First-principles data

orthorhombic C₄H₁₀N₂O₂ (#62), (100) in-plane biaxial strain of +1.6% by SevenNet-l3i5+D3(BJ) (machine-learned potential) -> volume per atom 10 Å3/atom; vs lab value: unstrained C4H10N2O2 (Pnma): volume = 10.03 Å³/atom (293 K, diffraction)
rhombohedral ZnAl₄As₄S (#160) by rev-vdW-DF2 -> calculated minimum vertical band gap 1.335 eV
orthorhombic lithium permanganate (LiMnO₄) (#63) by mTASK -> calculated minimum vertical band gap 2.396 eV
triclinic W₂Mo₄AlGa (#2), P1̄-ordered by r2SCAN -> electronic DOS in a window of about ±0.4 eV centered on the Fermi energy 0.416 states/eV per atom, energy per atom referenced to the Pmmm atomic arrangement -0.715 meV/atom